Calculated properties

crystal & space group & case & measured & theory & remark & result \\
\hline
GaAlN2 & P4/mmm & - & - & DFT-LDA & - & calculated band gap 1.05 eV \\
TaNbMoP3 & P3m1 & - & - & PET-OMat-S (machine-learned potential) & without LO-TO splitting & top zone-centre optical mode 412 cm^-1 \\
LaYNb₂O₈ & C2, no. 5 & - & - & PET-OMAD-S (machine-learned potential) & - & arithmetic mean of the Voigt and Reuss shear moduli 51.02 GPa; isotropic Young's modulus in the Voigt–Reuss–Hill (VRH) scheme 135.4 GPa; max. Γ phonon freq. (computed cell) 776.2 cm^-1; mixing energy relative to LaNbO₄ and YNbO₄ in the C2/c structure 19.20 meV/atom; νH 0.327; longitudinal wave speed cL in a polycrystal 5.862 km s⁻¹ \\
MgAgAs-type TiPtGe & - & at p = 3 GPa & - & GW (G0W0 from PBEsol) & - & calculated minimum direct band gap 2.263 eV \\
NaTlO₂ & R-3m, no. 166 & - & - & DFT-LDA & - & calculated minimum direct band gap 0.804 eV \\
A15 V3Si & Pm-3n & - & volume 13.15 Å³/atom (diffraction) & DFT (PBEsol) & - & volume 12.6 Å3/atom \\
α-LiAlO2 & R-3m & - & - & r2SCAN meta-GGA & - & calculated minimum direct band gap 7.621 eV \\
Na3As-type Rb₃Sb & - & - & Rb3Sb (β, Fm-3m): band gap 1.0 eV & DFT-LDA & doubtful: the gap is so narrow that the bands may be crossed or inverted & calculated minimum direct band gap 0.235 eV \\
rock-salt NaH & - & - & volume 14.53 Å³/atom (diffraction) & DFT (PBEsol) & - & volume 13.7 Å3/atom \\
SnN₃ & R-3m, no. 166 & - & - & DFT (PBEsol) & doubtful & ρ(300 K) 65.9 uOhm cm \\
fluorite CdF2 & Fm-3m & - & shear modulus 33 GPa, C11 184 GPa (cubic), C12 66.74 GPa, C44 22 GPa (fluorite, single crystal, 295 K), Poisson's ratio 0.358 (fluorite, 295 K, Hill average of single-crystal constants, ultrasonic pulse) & PET-OMAD-S (machine-learned potential) & - & arithmetic mean of the Voigt and Reuss shear moduli 28.43 GPa; isotropic Young's modulus in the Voigt–Reuss–Hill (VRH) scheme 78.27 GPa; second-order elastic constant C11 175.2 GPa; second-order elastic constant C12 71.22 GPa; second-order elastic constant C44 18.52 GPa; νH 0.377 \\
CsLiF₂ & P4/mmm, no. 123 & - & CsLiF2 (C2/c): volume 17.88 Å³/atom (diffraction) & PET-OMAD-S (machine-learned potential) & - & volume 20.7 Å3/atom \\
MoH₂ & I4/mmm, no. 139 & keeping the TiH₂ lattice & - & DFT (PBEsol) & - & second-order elastic constant C13 171.3 GPa; second-order elastic constant C33 345.6 GPa; second-order elastic constant C44 92.58 GPa; polarization-averaged intraband plasma energy 7.273 eV; in-plane Drude plasma frequency 7.493 eV; free-carrier plasma energy in the c direction 6.811 eV \\
HfScN2 & P4/mmm & 1 + 1 superlattice & - & DFT (PBEsol) & - & average DOS within approximately ±0.4 eV of the Fermi level 0.207 states/eV per atom; polarization-averaged intraband plasma energy 6.914 eV; in-plane Drude plasma frequency 6.978 eV; free-carrier plasma energy in the c direction 6.785 eV; mean ρ0 × λ over crystal directions 10.31 10⁻¹⁶ Ω m²; basal-plane ρλ 10.15 10⁻¹⁶ Ω m² \\
K₄CdSb₂ & R-3m, no. 166 & - & - & PBE0@PBE & - & calculated minimum direct band gap 2.020 eV \\
CaF2-type PtGa₂ & - & - & - & optB86b-vdW & - & average DOS within approximately ±0.2 eV of the Fermi level 0.407 states/eV per atom; average vF 9.969 10⁵ m/s \\